We ran GGA-PBEsol on Cu2InAlO4 (C2/m) and found that its electron effective mass is 0.53 electron masses.
When Li2TaSbO6 (R-3) is calculated with GGA-PBE, the calculated smallest direct gap is 3.321 eV.
When W2Mo2SeTe7 (Pm) (under biaxial strain of +1% in the (001) plane) is calculated with rev-vdW-DF2, the density of states within about 0.4 eV of the Fermi level is 0.320 states/eV per atom.
When M-YTaO4 (C2/c) is calculated with SevenNet-l3i5+D3(BJ) (machine-learned potential), the volume is 12.4 Å³ per atom. When YTaO4 (P2/c) is measured, the volume is 12.25 Å³/atom (diffraction).
When In2GaSb3 (P3m1) is calculated with LAK (remark: doubtful: so small a gap may close between the k-points), the calculated band gap is 0.02 eV.
We ran Stillinger-Weber (force field) on ordered Cd0.5Zn0.5Te (P3m1) and found that its volume is 31.0 Å³ per atom.
When ZnSiN2 (R3m) (under uniaxial strain of -2.25% in the [11-20] direction, other dimensions fixed) is calculated with GGA-PBEsol, the energy relative to the unstrained cell is 5.913 meV/atom and the uniaxial stress, positive in tension is -8.002 GPa.
When Sn2HfSiO8 (P2) (in the Sn2GeSiO8 lattice) is calculated with r2SCAN+rVV10, the hole mass (harmonic mean over directions) is 2.090 m_e.
We ran PBE+D3(BJ) on In2SeS (P-6m2) (-1.5% biaxial strain in the (0001) plane) and found that its volume is 27.4 Å³ per atom.
When L10 FePt (P4/mmm) is calculated with r²SCAN, the magnetic moment is 1.74 μB per atom. In the lab, it shows a net moment of 1.7 μB/atom.
We ran GGA-PBEsol on K4PCl (P-6m2) and found that its volume is 30.2 Å³ per atom.
When NbMo2CN2 (P-6m2) (under biaxial strain of -0.5% in the (11-20) plane) is calculated with GGA-PBEsol, the lattice constant a is 2.886 Å, the lattice constant c is 8.405 Å, the density is 8.862 g/cm³, the mean distance to the nearest neighbour is 2.169 Å, the shortest distance from Mo to its first shell of neighbours is 2.163 Å and the longest distance from Mo to its first shell of neighbours is 2.171 Å.
When Ta2O5 (Cmmm) (+2.4% biaxial (010) strain at constant perpendicular cell length) is calculated with GGA-PBEsol, the mean distance to the nearest neighbour is 1.966 Å, the shortest distance from O to its first shell of neighbours is 1.917 Å and the longest distance from O to its first shell of neighbours is 2.190 Å.
We ran PBEsol+SOC on Hf4Al2CN (P-3m1) and found that its density of states within about 0.2 eV of the Fermi level is 0.359 states/eV per atom.
We ran r²SCAN on NiAs-type PtBi (remark: without LO-TO splitting) and found that its highest zone-center phonon is 166 cm⁻¹.
When Ir3Ge7-type Mo3Sb7 is calculated with SevenNet-0 (machine-learned potential), the formation energy is -0.08 eV per atom.
We ran LDA on PbTiO3 (R3m) and found that its volume is 12.0 Å³ per atom. As measured, PbTiO3 (P4mm) has a volume of 12.66 Å³/atom (90 K, diffraction).
We ran GGA-PBEsol on ordered Na0.75Li0.25I (P-43m) and found that its volume is 40.6 Å³ per atom.
When orthorhombic PtSi is calculated with GGA-PBE, the density of states within about 0.2 eV of the Fermi level is 0.231 states/eV per atom.
When CsCNS (Pnma) (under biaxial strain of +0.5% in the (001) plane) is calculated with HSE06@PBE, the calculated smallest direct gap is 5.392 eV.
When ordered ZnS0.75Te0.25 (P3m1) is calculated with GGA-PBEsol, the elastic constant C33 is 134.2 GPa, the elastic constant C44 is 23.92 GPa, the Poisson's ratio (Hill average) is 0.309, the longitudinal speed of sound in a polycrystal is 4.782 km/s, the transverse speed of sound in a polycrystal is 2.515 km/s and the elastic Debye temperature is 302.0 K.
When Cu4FeAs2O10 (P-1) is calculated with r²SCAN, the largest spin moment on one atom is 4.020 μB.
We ran MACE-MPA-0 (machine-learned potential) on Mo3Fe3Ga2 (R-3m) and found that its volume is 13.6 Å³ per atom.
When PbZnSe2 (R3m) is calculated with GGA-PBE, the electron effective mass is 0.48 electron masses.